1. monoclinic indium germanate, Y atom occupying an In lattice site (Y_In), 1/6 substitution: r²SCAN calculated largest gap near E_F 2.986 eV, calculated highest occupied to lowest unoccupied eigenvalue gap 2.986 eV; vs experiment: undoped In2Ge2O7 (C2/m): band gap 4.43 eV
2. zinc telluride, Sc atom occupying a Zn lattice site (Sc_Zn), 1/16 substitution: HSE calculated largest gap near E_F 1.965 eV, calculated highest occupied to lowest unoccupied eigenvalue gap 0.164 eV, total spin moment m_s of the cell 1 Bohr magnetons, maximum local spin moment 0.650 Bohr magnetons; vs experiment: undoped ZnTe (F-43m): band gap 2.3 eV (300 K)
3. Cd8SeTe7 (R3m), neutral Te vacancy (site 7 of 7), 48-atom cell: M05 calculated largest gap near E_F 2.160 eV, calculated highest occupied to lowest unoccupied eigenvalue gap 2.160 eV
4. monoclinic CaSr₂BaSe₄ (P2/m), Te atom occupying a Se lattice site (Te_Se) (next to 2 Ba, 1 Ca and 3 Sr), 1/16 substitution: DD-RSH-CAM calculated largest gap near E_F 3.491 eV, calculated highest occupied to lowest unoccupied eigenvalue gap 3.491 eV
5. hexagonal tungsten(VI) oxide (P6/mmm): HSE calculated largest gap near E_F 1.722 eV, calculated highest occupied to lowest unoccupied eigenvalue gap 1.722 eV; vs experiment: WO3 (hexagonal, P6/mmm): band gap 2.74 eV (nanostructure, UV-vis diffuse reflectance)
6. hexagonal silica (P6₃22), Zn atom occupying a Si lattice site (Zn_Si), 1/12 substitution: HSEsol calculated largest gap near E_F 5.469 eV, calculated highest occupied to lowest unoccupied eigenvalue gap 1.134 eV, total spin moment m_s of the cell 2 Bohr magnetons, maximum local spin moment 0.474 Bohr magnetons; vs experiment: undoped SiO2 (α-quartz, P3121): band gap 8.9 eV
7. orthorhombic GaRuSr₄O₈ (Cmmm): HSE (remark: not the ground state) calculated largest gap near E_F 2.349 eV, calculated highest occupied to lowest unoccupied eigenvalue gap 2.349 eV, maximum local spin moment 1.796 Bohr magnetons
8. tavorite LiFeSO4F (P-1), neutral S vacancy, 32-atom cell: HISS (remark: doubtful) calculated largest gap near E_F 3.246 eV, calculated highest occupied to lowest unoccupied eigenvalue gap 3.246 eV
9. monoclinic NbOBrI₂ (C2), Sn atom occupying a Nb lattice site (Sn_Nb), 16.7% Sn substitution: HSE06+D3(BJ) (remark: doubtful: differences from other cells or methods may come from unequal k-meshes, smearings or other settings) calculated largest gap near E_F 1.344 eV
10. orthorhombic Zn₄SSe₂Te (Amm2), neutral Zn monovacancy (V_Zn) (next to 2 S and 2 Se), 32-atom host supercell: r²SCAN calculated largest gap near E_F 1.693 eV, calculated highest occupied to lowest unoccupied eigenvalue gap 0.000 eV
11. ilmenite cadmium metastannate (R3̄), In atom occupying a Cd lattice site (In_Cd), 1/8 substitution: MS1 calculated largest gap near E_F 1.361 eV, calculated highest occupied to lowest unoccupied eigenvalue gap 0.000 eV; vs experiment: undoped CdSnO3 (ilmenite, R-3): band gap 3.07 eV
12. MgCdS2 (P3m1): HLE17 calculated largest gap near E_F 2.868 eV, calculated highest occupied to lowest unoccupied eigenvalue gap 2.868 eV
13. monoclinic TiHfGe₂O₈ (Pm): mBEEF calculated largest gap near E_F 2.369 eV, calculated highest occupied to lowest unoccupied eigenvalue gap 2.369 eV
14. Mo₂SSe₂Te, nanosheet: N12-SX calculated largest gap near E_F 1.893 eV, calculated highest occupied to lowest unoccupied eigenvalue gap 1.893 eV
15. monoclinic CoCaS₂O₈ (C2/m), neutral O monovacancy (V_O) (site 1 of 3), 36-atom host supercell: GGA-PBEsol (remark: doubtful) calculated largest gap near E_F 0.728 eV
16. trigonal BiB₂O₄F (P3₂): GGA-PBEsol calculated largest gap near E_F 4.312 eV, calculated highest occupied to lowest unoccupied eigenvalue gap 4.312 eV; vs experiment: band gap 4.43 eV (powder, 295 K, UV-Vis diffuse reflectance)
17. triclinic Hg₃BeS₄ (P1): HSE calculated largest gap near E_F 1.144 eV, calculated highest occupied to lowest unoccupied eigenvalue gap 1.144 eV
18. monoclinic magnesium tungstate, Sr atom occupying a Mg lattice site (Sr_Mg), 1/4 substitution: GGA-PBEsol calculated largest gap near E_F 3.356 eV, calculated highest occupied to lowest unoccupied eigenvalue gap 3.356 eV; vs experiment: undoped MgWO4 (P2/c): band gap 4.95 eV (77 K, excitation threshold of thermally stimulated luminescence)
19. CsKAs2P (Fmmm): HSE calculated largest gap near E_F 0.966 eV, calculated highest occupied to lowest unoccupied eigenvalue gap 0.966 eV
20. GaBP₂ (P3m1, No. 156), substitutional Zn on the B site (site 2 of 2), 1 in 8: HSE calculated largest gap near E_F 0.958 eV, calculated highest occupied to lowest unoccupied eigenvalue gap 0.000 eV
21. Ba6HfO8 (Fm-3m), neutral Ar interstitial, 30-atom cell: DD-r2SCANH calculated largest gap near E_F 4.849 eV, calculated highest occupied to lowest unoccupied eigenvalue gap 4.849 eV
22. rock-salt PbSe (Fm-3m), Lu substituting for Pb, 25% Lu: DFT-LDA calculated largest gap near E_F 0.424 eV, calculated highest occupied to lowest unoccupied eigenvalue gap 0.000 eV; vs experiment: undoped PbSe (Fm-3m): band gap 0.27 eV (powder, diffuse reflectance)
23. monoclinic BiCsO₂ (C2/c), Pb atom occupying a Bi lattice site (Pb_Bi), 1/8 substitution: GW (G₀W₀@r2SCAN) calculated largest gap near E_F 1.871 eV, calculated highest occupied to lowest unoccupied eigenvalue gap 1.802 eV
24. rhombohedral GaIn₇P₄As₄ (R3m), neutral native P interstitial (Pᵢ), 48-atom host supercell: HSE (remark: doubtful) calculated largest gap near E_F 0.291 eV